{"formula": "orthorhombic aluminum tetraoxycarbide", "sg": "Cmc2_1, orthorhombic", "xc": "r2SCAN+rVV10", "cell volume per atom [Å³/atom]": 12.3, "experimental value": "volume 12.46 Å³/atom (diffraction)"}
{"formula": "hexagonal GdNi2Sn", "sg": "P6_3/mmc, hexagonal", "xc": "r²SCAN", "cell volume per atom [Å³/atom]": 17.9}
{"formula": "cubic Sr3V5O12", "sg": "Ia-3d, cubic", "xc": "r²SCAN", "cell volume per atom [Å³/atom]": 12.8}
{"formula": "monoclinic CsBiSiS4", "sg": "P2_1/c, monoclinic", "xc": "r²SCAN", "cell volume per atom [Å³/atom]": 29.2, "experimental value": "volume 27.98 Å³/atom (153 K, diffraction)"}
{"formula": "AgMg2GaTe4", "sg": "Pmn21", "xc": "r²SCAN", "cell volume per atom [Å³/atom]": 32.3}
{"formula": "orthorhombic molybdenum trioxide", "xc": "r2SCAN+rVV10", "cell volume per atom [Å³/atom]": 12.4, "experimental value": "volume 12.68 Å³/atom (diffraction)"}
{"formula": "Y2TlTe", "sg": "Cmcm", "xc": "r2SCANh", "cell volume per atom [Å³/atom]": 28.7}
{"formula": "hexagonal Ba3(BO3)As", "sg": "P6_3/mmc, hexagonal", "xc": "r²SCAN", "cell volume per atom [Å³/atom]": 23.1, "experimental value": "volume 22.50 Å³/atom (diffraction)"}
{"formula": "orthorhombic SrMgSn", "sg": "Pnma, orthorhombic", "xc": "r²SCAN", "cell volume per atom [Å³/atom]": 29.6, "experimental value": "volume 29.35 Å³/atom (diffraction)"}
{"formula": "triclinic arsenic trisulfide", "sg": "P-1, triclinic", "xc": "HSE06+D3", "cell volume per atom [Å³/atom]": 23.1, "experimental value": "volume 24.42 Å³/atom (diffraction)"}
{"formula": "UMn4Al8", "sg": "I4/mmm", "xc": "r²SCAN", "cell volume per atom [Å³/atom]": 15.6, "experimental value": "volume 15.17 Å³/atom (diffraction)"}
{"formula": "Sn2GeSi", "sg": "I-42d", "xc": "r²SCAN", "cell volume per atom [Å³/atom]": 27.9}
{"formula": "La2Ga6Al", "sg": "P-3m1", "xc": "r²SCAN", "cell volume per atom [Å³/atom]": 20.5}
{"formula": "orthorhombic Ca23ZnSn4O32", "sg": "Cmmm, orthorhombic", "xc": "PBEsol", "cell volume per atom [Å³/atom]": 14.0}
{"formula": "cubic Cu5Zn8", "sg": "I-43m, cubic", "xc": "r²SCAN", "cell volume per atom [Å³/atom]": 12.8, "experimental value": "volume 13.46 Å³/atom (diffraction)"}
{"formula": "ScTi2O5", "sg": "Cc", "xc": "r2SCAN+U", "cell volume per atom [Å³/atom]": 11.3}
{"formula": "tetragonal Bi7Ga16PS32", "sg": "I4, tetragonal", "xc": "r2SCANh", "cell volume per atom [Å³/atom]": 24.4}
{"formula": "ZrCl3", "sg": "C2/m", "xc": "r2SCAN+rVV10", "cell volume per atom [Å³/atom]": 25.4}
{"formula": "molybdenum", "xc": "r²SCAN", "cell volume per atom [Å³/atom]": 15.6, "experimental value": "volume 15.58 Å³/atom (diffraction)"}
{"formula": "rhombohedral V3Cr4", "sg": "R3m, rhombohedral", "case": "non-spin-polarized", "xc": "r²SCAN", "cell volume per atom [Å³/atom]": 12.0}
{"formula": "rock salt yttrium monoselenide", "case": "non-spin-polarized", "xc": "r²SCAN", "cell volume per atom [Å³/atom]": 23.9, "experimental value": "YSe (Fm-3m): volume 23.76 Å³/atom (diffraction)"}
{"formula": "L12 MnZn3", "sg": "Pm-3m", "xc": "r²SCAN", "cell volume per atom [Å³/atom]": 13.8, "experimental value": "volume 14.38 Å³/atom (diffraction)"}
{"formula": "XA-type Fe2CoSi", "xc": "PBEsol", "cell volume per atom [Å³/atom]": 10.6}
{"formula": "rhombohedral VFe6Ge", "sg": "R-3m, rhombohedral", "xc": "r²SCAN", "cell volume per atom [Å³/atom]": 12.1}
{"formula": "orthorhombic BiSb2Se4", "sg": "Cmcm, orthorhombic", "xc": "r2SCAN+rVV10", "cell volume per atom [Å³/atom]": 27.3}
{"formula": "orthorhombic BaPd2In", "sg": "Pmmn, orthorhombic", "xc": "r²SCAN", "cell volume per atom [Å³/atom]": 25.9}
{"formula": "OsO2", "sg": "P42/mnm", "xc": "r²SCAN", "cell volume per atom [Å³/atom]": 10.6, "experimental value": "volume 10.75 Å³/atom (diffraction)"}
{"formula": "1T-ZrSe2", "sg": "P-3m1", "xc": "rev-vdW-DF2", "cell volume per atom [Å³/atom]": 25.1}
{"formula": "breyite (CaSiO3)", "sg": "P-1", "xc": "r2SCAN+rVV10", "cell volume per atom [Å³/atom]": 12.3, "experimental value": "volume 13.26 Å³/atom (diffraction)"}
{"formula": "monoclinic Mn16Rh15HgSi16", "sg": "Cm, monoclinic", "xc": "r²SCAN", "cell volume per atom [Å³/atom]": 14.1}
{"formula": "monoclinic TlCu3Se2", "sg": "C2/m, monoclinic", "xc": "r²SCAN", "cell volume per atom [Å³/atom]": 19.7}
{"formula": "monoclinic Sc4ZrO", "sg": "C2/c, monoclinic", "xc": "r²SCAN", "cell volume per atom [Å³/atom]": 19.9}